Computed values

CaAgP in P-62m
functional: HSE
computed band gap Eg: 0.2 eV

Hf3Os3GeAs2 in P-62m
functional: r²SCAN
shear modulus of elasticity: 103 GPa
tensile modulus: 268 GPa

Cu2CdSiTe2S2 in #5
functional: DD-r2SCANH with spin-orbit coupling
computed band gap Eg: 1.6 eV

Gd3YO6 in #148, (21-34) surface plane
functional: r²SCAN
γ_surf: 1.2 J/m²

D022 ZrAl3
functional: r²SCAN
magnetic moment: 0.0 μB/atom

Sc4HfN5 in #87, spin polarization neglected
functional: r²SCAN
average volume per atom: 11 Å³/atom

Y2Ni2In in P4/mbm, (211) surface, no spin
functional: r²SCAN
γ_surf: 1.2 J/m²

AsN in #198
functional: r2SCAN+rVV10
average volume per atom: 14 Å³/atom

Al2SiTe in #115
functional: r2SCAN+rVV10
bulk elastic modulus: 60 GPa

MgZr6N in #2, (12-1) surface plane
functional: r²SCAN
r2SCAN-calculated energy of nondissociative adsorption of H2O: -0.94 eV

Th5Tc3 in #193
functional: r2SCAN+rVV10
formation energy per atom: -0.2 eV atom⁻¹

MnGeI4 in #12
functional: r2SCAN+rVV10
sliding barrier ΔE_slide: 1.12 meV/Å^2

chalcopyrite BeSiAs2
functional: r²SCAN
clamped-ion permittivity ε∞ computed with the r2SCAN functional: 9.63

Ag40ZrSi7O32 in #8
functional: r2SCANh
computed band gap Eg: 1.5 eV

KP in P212121
functional: r²SCAN
average volume per atom: 28 Å³/atom
experimental value: volume = 27.59 Å³/atom (diffraction)

Mg2ZnSeS2 in #36, (110) surface plane, atoms: as cut
functional: r2SCAN+rVV10
VBM depth below vacuum (semi-local functional): 5.77 eV
semi-local DFT electron affinity (EA): 2.38 eV

BaSn3O4 in #190
functional: HSE
magnetic moment: 0.0 μB/atom

BeGa2S4 in #82
functional: DD-r2SCANH with spin-orbit coupling
computed band gap Eg: 4.4 eV

BaGeO3 in P212121
functional: DD-RSH-CAM with spin-orbit coupling
computed band gap Eg: 7.6 eV

wurtzite GaN, (10-10) surface plane
functional: r2SCAN+rVV10
semi-local DFT electron affinity (EA): 3.69 eV
VBM depth below vacuum (semi-local functional): 6.01 eV
experimental value: electron affinity = 4.06 eV ((10-10) face, scanning tunnelling spectroscopy in vacuum); GaN (P63mc): ionisation energy = 7.5 eV (p-type; sum of electron affinity and band gap)

PbSb2O6-type CaSb2O6 in #162
functional: derived from HSE06, and from the study of self-trapping (r2SCAN, with the carrier's self-interaction removed), with any spin-orbit correction
computed energy gap, corrected for any spin-orbit coupling, minus the depth of the self-trapped hole (STH) state measured from the VBM: 2.91 eV

Sr7Mn4AlSb4O24 in #1
functional: r²SCAN
average volume per atom: 13 Å³/atom

Mg3HgS4 in I-42m
functional: HSE
computed minimum direct energy gap: 3.17 eV
computed energy gap including spin-orbit interaction: 3.15 eV
ρ_calc: 3.56 g/cm3
formation energy ΔEcp relative to the most competing phases: 16 meV per atom

ZrMoGe in Pnma
functional: r²SCAN
magnetic moment: 0.0 μB/atom

WS7F48 in #229
functional: r2SCAN+rVV10
magnetic moment: 0.0 μB/atom

SrCaN2 in #12
functional: r²SCAN
average volume per atom: 20 Å³/atom

Ti6Ir7Al16 in #225
functional: r²SCAN
average volume per atom: 15 Å³/atom

telluronevskite (Bi3TeSe2) in P-3m1
functional: HSE
formation energy per atom: -0.3 eV atom⁻¹

AgAu5 in #12, (001) surface plane
functional: r²SCAN
remark: on the AgAu2 side of (001), next to Ag and Au
DFT-r2SCAN energy of side-by-side H2 dissociation products: 0.26 eV

MgZn2Se3 in #9, (13-3) surface plane
functional: r2SCAN+rVV10
γ_surf: 0.6 J/m²

orthorhombic ZnSnN2 in #33
functional: HSE
formation energy per atom: 0.0 eV atom⁻¹

NaNi2S2 in #164
functional: r²SCAN
formation energy per atom: -0.7 eV atom⁻¹